Calculated properties

[WC] lithium metaniobate (LiNbO3) (C2/c), (001) face, 4.9 Å thin film: calculated energy band gap = 2.86 eV; vs experiment: bulk LiNbO3 (R3c): optical gap = 3.8 eV (single crystal, onset of fundamental absorption, approximate)
[LDA] YInN2 (P4/nmm), (100) surface, 8.6 Å film (remark: doubtful: it includes the strain energy of another functional's geometry): γ_surf = 2.09 J/m2
[LDA] CsCl-type AlRu(110) slab, 6.3 Å thin film: near-Fermi-level density of states (DOS, window half-width ≈ 0.2 eV) = 0.958 states/eV per atom
[rev-vdW-DF2] Nb2Mo3(110) slab (I4/mmm), 6.7 Å thin film (remark: doubtful: it includes the strain energy of another functional's geometry): γ_surf = 2.99 J/m2
[PBE+U] CuSnO2 (P4mm) (remark: doubtful): near-Fermi-level density of states (DOS, window half-width ≈ 0.2 eV) = 0.406 states/eV per atom, mean magnitude of the group velocity on the Fermi surface = 3.491 10⁵ m/s
[PBE] CoNi3Si8 (Cmmm), Au_Ni defect (site 1 of 2), on 1 of 6 sublattice sites: near-Fermi-level density of states (DOS, window half-width ≈ 0.4 eV) = 0.270 states/eV per atom
[PBE0@PBE] La2TaAsO8 (Cm): calculated energy band gap = 4.73 eV
[PBE] CoAl5 (P2/m), neutral Va_Al defect (next to 8 Al and 4 Co), +2% biaxial strain in the (001) plane (cubic {111}), 24-atom supercell: near-Fermi-level density of states (DOS, window half-width ≈ 0.4 eV) = 0.469 states/eV per atom
[HSE06@PBE] ordered In0.5Ga1.5O3 (R3): calculated energy band gap = 3.39 eV; vs experiment: In0.5Ga1.5O3 (alloy): band gap = 4.55 eV (film)
[LDA] caesium chloride (CsCl) (Cmmm), neutral Va_Cl defect, 32-atom simulation cell, -3% equibiaxial strain parallel to (110): calculated maximum bandgap in the neighbourhood of the Fermi energy = 4.236 eV, calculated energy gap between occupied and unoccupied states = 0.284 eV; vs experiment: undoped CsCl (Pm-3m): band gap = 8.3 eV
[r2SCAN] AlCu, slab model of the (11-20) surface, thickness ≈ 8 Å, indexed as {110} in the underlying cubic cell, Pt substituted for the outermost Cu: workfunction = 4.69 eV
[PBEsol] CaYPS (Pmmm), ε_biaxial = -1.6%, strain plane (100) in the ordered-cell basis: cell parameter a = 3.900 Å, lattice parameter b = 4.005 Å, lattice parameter c = 5.552 Å